Crystal & Space group & System & Functional & Remark & Result & experimental value \\
\hline
ordered Hf0.5Ti0.5O2 & #51 & element: O, temperature: 1200, vacancies: 1 & PET-MAD corrected by r2SCAN+U, by classical dynamics & an upper limit, from simulated cells that differ widely & log10 O self-diffusivity (or upper limit) in MD simulations with a DFT-corrected force field at T = 1200 K and 1% O-site vacancy concentration -6.68 cm²/s; log₁₀ σ_O (ionic, 1200 K, 1% of O sites vacant, MD with DFT-corrected potential, value or upper limit) -0.30 S/cm & - \\
bixbyite-type Bi2O3 & - & - & hybrid DFT (HSE06) & - & atomic volume 17.0 Å3/atom & Bi2O3 (P-421c): volume 16.91 Å³/atom (diffraction) \\
Cu2CdGeSeS3 & #8 & - & HSE06 with spin-orbit coupling where it matters, averaged at 300 K, over all directions & - & average hole effective mass (HSE06) 0.80 mₑ & - \\
Sr2ZrSiO6 & Fm-3m & - & DD-r2SCANH with spin-orbit coupling & - & DD-r²SCANH direct–fundamental gap difference Eg,dir − Eg 0.00 eV & - \\
Mg3WO6 & #148 & - & hybrid DFT (HSE06) & - & magnetization M 0.00 μ_B/atom & - \\
Cu6BC5N2 & #156 & - & r2SCAN+rVV10 & - & largest local moment 0.10 μB; saturation magnetization 0.02 T; absolute value of the spin polarization at EF 20 %; E(lowest non-FM order) − E(FM) 11 meV per magnetic atom & - \\
MgGeP2 & #122 & - & DFT (r2SCAN) & - & magnetization M 0.00 μ_B/atom & - \\
Ra3SiO5 & I4/mcm & - & G0W0 with spin-orbit coupling & - & calculated band-gap energy 5.16 eV & - \\